Computed values

At the MS2 level, A15 Nb₃Au shows a local spin moment on Nb of 0.00 μB.
According to vdW-DF3-opt2, perovskite potassium tantalum oxide (remark: without LO-TO splitting) has a highest optical phonon frequency at Γ of 530 1/cm. Measurements on it find a highest zone-centre phonon of 546 cm⁻¹ (single crystal, 300 K, hyper-Raman scattering).
According to PBE+D3, cubic iron monogermanide has a unit-cell parameter a of 4.612 Å. Experimentally, it has a = 4.701 Å (cubic B20, 290 K).
At the revPBE+D3 level, PGO [P3, no. 143] (remark: D3 may have made this false) shows an isotropic modulus of rigidity of 22.6 GPa, a tensile modulus (isotropic) of 56.8 GPa, a ν (polycrystalline) of 0.257, an elastic stiffness c11 of 67.3 GPa, an elastic stiffness c12 of 24.0 GPa and an elastic stiffness c13 of 19.6 GPa. In the lab, it shows a shear modulus of 23.91 GPa (trigonal, single crystal, 298 K, Hill average of single-crystal constants, adiabatic, resonance), a Poisson's ratio of 0.249 (trigonal, single crystal, 298 K, Hill average of single-crystal constants, adiabatic, ultrasonic pulse), a C11 of 68 GPa (298 K, ultrasonic), a C12 of 25.2 GPa (298 K, ultrasonic pulse superposition) and a C13 of 18.9 GPa (298 K, ultrasonic).
At the DFT (PBEsol) level, sodium bromate [P2₁3, no. 198] shows an isotropic modulus of rigidity of 17.7 GPa, a tensile modulus (isotropic) of 44.2 GPa, a ν (polycrystalline) of 0.247, an elastic stiffness c11 of 55.9 GPa, an elastic stiffness c12 of 15.7 GPa and an elastic stiffness c13 of 15.7 GPa. Experiment gives NaBrO3 (P213) a shear modulus of 16.68 GPa (cubic, single crystal, 298 K, Hill average of single-crystal constants, adiabatic, ultrasonic pulse), a Poisson's ratio of 0.265 (cubic, single crystal, 298 K, Hill average of single-crystal constants, adiabatic, ultrasonic pulse), a C11 of 55.6 GPa (single crystal) and a C12 of 17 GPa (single crystal, 298 K, ultrasonic).
According to BLYP, nickel has a unit-cell parameter a of 3.577 Å. Measurements on Ni (Fm-3m) find a = 3.52 Å.
At the DFT-LDA level, lithium orthomolybdate [R3̄, no. 148] shows an E_form of -2.4 eV per atom. As measured, Li2MoO4 (R-3) has a formation enthalpy of -1520 kJ/mol (298.15 K, National Bureau of Standards evaluation of thermochemical measurements).
At the MS2 level, RhGa3 [P42/mnm] shows a cell volume per atom of 17 Å3/atom. When RhGa3 (Cmc21) is measured, the volume is 15.56 Å³/atom (diffraction).
At the PBE+D3 level, stolzite (lead(II) tungstate) (remark: D3 may have made this false) shows a bulk elastic modulus of 63 GPa. When it is measured, the bulk modulus is 66 GPa (powder, equation of state fitted to measured pressure-volume data).
At the HSEsol level, Ba2YInTe5 [Cmc21] shows an E_form of -1.5 eV per atom.
According to DFT (PBEsol), chromite (FeCr₂O₄) has a cell volume per atom of 10 Å3/atom. Measurements on FeCr2O4 (Fd-3m) find a volume of 10.50 Å³/atom (diffraction).
At the DFT (PBEsol) level, CsOH [Cmc21] shows an E_form of -1.4 eV per atom. Experimentally, CsOH (Cmcm) has a formation enthalpy of -417.2 kJ/mol (298 K).
According to r2SCAN0, matlockite-type lead bromide fluoride has a bulk elastic modulus of 39 GPa.
At the r2SCAN+D4 level, Zr3Al [Pm-3m] shows an isotropic modulus of rigidity of 59.8 GPa, a tensile modulus (isotropic) of 150 GPa, a ν (polycrystalline) of 0.257, an elastic stiffness c11 of 155 GPa, an elastic stiffness c12 of 77.6 GPa and an elastic stiffness c13 of 77.6 GPa. Experiment gives it a Young's modulus of 135 GPa (L1_2).
According to HSE06 hybrid DFT, rutile manganous fluoride [P4₂/mnm, no. 136] (structure optimized with r2SCAN+U) has a calculated bandgap energy of 4.8 eV. Experiment gives it a band gap of 9.0 eV (rutile).
At the r2SCAN0 level, Ni2TiAl [Fm-3m] shows a local spin moment on Ni of 0.62 μB.